Computed values

Formula & Symmetry & Case & Theory & Remark & Result & expt. \\
\hline
InScO3 & R3c & (11-20) surface, 10.8 Å film & DFT (PBEsol) & - & surface energy 1.42 J/m^2 & - \\
cubic CdSe & F-43m & (110)-oriented surface, slab thickness = 12.9 Å & DFT (PBEsol) & - & computed band gap 1.12 eV & bulk CdSe (sphalerite, F-43m): band gap 1.7 eV (300 K, direct) \\
Pd3IrCo6 & Pm & - & RPBE & - & density of states within about 0.4 eV of the Fermi energy 1.066 states/eV per atom; spin polarisation of the electronic states near the Fermi level -57.15 %; max. atomic spin moment m$_{s}$ 1.919 Bohr magnetons & - \\
Co-Cu compound CoCu$_{2}$ & C2/m & (100)-oriented surface, slab thickness = 12.2 Å & r2SCAN meta-GGA & - & density of states within about 0.2 eV of the Fermi energy 0.612 states/eV per atom; spin polarisation of the electronic states near the Fermi level -50.76 %; max. atomic spin moment m$_{s}$ 1.940 Bohr magnetons & - \\
trirutile-type MgTa$_{2}$O$_{6}$ & - & (001)-oriented surface, slab thickness = 9.2 Å & DFT (PBEsol) & - & computed band gap 2.57 eV & bulk MgTa2O6 (P42/mnm): band gap 4.28 eV (absorption edge in optical transmission) \\
C49 TiSi2 & Cmcm & neutral Si vacancy (8-fold site), 30-atom cell & LAK & - & density of states within about 0.4 eV of the Fermi energy 0.297 states/eV per atom & - \\
GaAs (gallium arsenide) & - & (110)-oriented surface, slab thickness = 12.2 Å & HSE06@PBE & - & computed band gap 1.46 eV & bulk GaAs (zincblende, F-43m): band gap 1.43 eV \\
TiMoSe$_{2}$Te$_{2}$ & P3m1 & neutral $\mathrm{Se_{Mo}}$ center, 24-atom cell, μ$_{i}$ = μ$_{i}$(pure element) & rev-vdW-DF2 & - & formation energy 3.86 eV & - \\
LiH & Fm-3m & (110) surface, 14.2 Å film & HSE06 hybrid DFT & - & electron affinity (EA) 0.94 eV & - \\
ScFeO$_{3}$ (scandium iron oxide) & R32 & - & DFT (PBE) & not the ground state & cell volume per atom 11.3 Å3/atom & - \\
In & P6$_{3}$/mmc & (0001)-oriented surface, slab thickness = 13.8 Å & r2SCAN+rVV10 & - & electron work function 4.04 eV & In (phase not stated): work function 4.12 eV (polycrystal or average over low-index faces) \\
Cu$_{2}$WS$_{2}$Se$_{2}$ & Cmm2 & 2D sheet, layer count 2 & PBEsol+U & - & computed band gap 1.30 eV & - \\
Mg-Mo-Ga compound Mg$_{14}$MoGa & Amm2 & neutral $\mathrm{V_{Mg}}$ center (site 4 of 7), 32 atoms per supercell & r2SCAN meta-GGA & - & density of states within about 0.4 eV of the Fermi energy 0.515 states/eV per atom & - \\
HfZr2SnO8 & P-42m & - & vdW-DF & doubtful: the cell and its end members may not have kept one structure & HfZr$_{3}$O$_{8}$–HfSn$_{3}$O$_{8}$ mixing energy (P-42m endmembers as reference) -3.087 meV/atom & - \\
Lu2CdS4 & I41/amd & Ti substituting for Lu, 1 in 8 & DFT (PBEsol) & doubtful & net spin magnetic moment per cell 0.886 Bohr magnetons; max. atomic spin moment m$_{s}$ 0.622 Bohr magnetons & - \\
Sc2InN3 & Immm & O substituting for N (site 1 of 2), under +2.4% of biaxial strain in the (001) plane ({110} on the underlying cubic axes), 1 in 15 & DFT (PBEsol) & - & substitutional energy -2.32 eV & - \\
AlBN2 & P3m1 & neutral N vacancy (next to 1 Al and 3 B), 36-atom cell, from the pure elements & DFT (PBEsol) & - & formation energy 4.89 eV & - \\
Ga$_{2}$AsSb & P3m1 & - & rSCAN & - & density of states within about 0.4 eV of the Fermi energy 0.035 states/eV per atom & - \\
GeAsSe & - & 2D sheet & HSE06 hybrid DFT & - & electron affinity (EA) 3.42 eV & - \\
MgZnSe$_{2}$ (magnesium zinc selenide) & R3m & (11-20)-oriented surface, slab thickness = 4.0 Å & DFT-LDA & - & mean NN distance 2.369 Å; height difference between the highest and lowest nuclei in the film 2.561 Å; shortest nearest-neighbor distance 2.333 Å & - \\
Tl$_{2}$VCS & P-6m2 & (11-20)-oriented surface, slab thickness = 6.8 Å & DFT-LDA & - & electron work function 3.72 eV & - \\
Ta$_{3}$CN$_{2}$ & Amm2 & (010)-oriented surface, slab thickness = 13.7 Å & DFT (PBE) & - & electron work function 4.10 eV & - \\
CuInPI & R3m & (11-20)-oriented surface, slab thickness = 10.3 Å & DFT-LDA & - & electron affinity (EA) 4.26 eV & - \\
zircon-type LuVO$_{4}$ & - & (110)-oriented surface, slab thickness = 7.5 Å & DFT (PBE) & - & surface energy 0.75 J/m^2 & - \\
InAlO$_{3}$ (indium aluminum oxide) & Cm & neutral $\mathrm{V_{In}}$ center (4-fold site), 30-atom cell, μ$_{i}$ = μ$_{i}$(pure element) & PET-OMat-S (machine-learned potential) & - & formation energy 7.00 eV & - \\
BiSb (bismuth antimonide) & P2/m & (001)-oriented surface, slab thickness = 6.4 Å & HSE06 hybrid DFT & doubtful: the k-points may have missed a band edge, or a crossing of bands & electron affinity (EA) 3.52 eV & - \\
BaS2 & C2/c & neutral Ba vacancy, 24-atom cell, Ba-rich & DFT (PBEsol) & doubtful: it includes the strain energy of another functional's geometry & formation energy 7.10 eV & - \\
WMoSe$_{4}$ (tungsten molybdenum selenide) & P-6m2 & neutral $\mathrm{W_{Se}}$ center (next to 3 Mo), 24-atom cell, μ$_{i}$ = μ$_{i}$(pure element) & vdW-DF-cx & doubtful: it includes the strain energy of another functional's geometry & formation energy 5.80 eV & - \\
Ca3BN3 & P4/mmm & (110) surface, 12.6 Å film & revPBE & - & IP 2.22 eV & - \\
CuBiOTe & P4/nmm & (100)-oriented surface, slab thickness = 6.0 Å & DFT (PBEsol) & doubtful & density of states within about 0.2 eV of the Fermi energy 0.136 states/eV per atom & - \\
MnP-type NiSi & Pnma & (100) surface, 10.3 Å film & DFT (PBEsol) & - & surface energy 2.43 J/m^2 & - \\
α-ZnCl$_{2}$ & - & - & GLLB-SC & - & computed minimum direct band gap 6.878 eV & - \\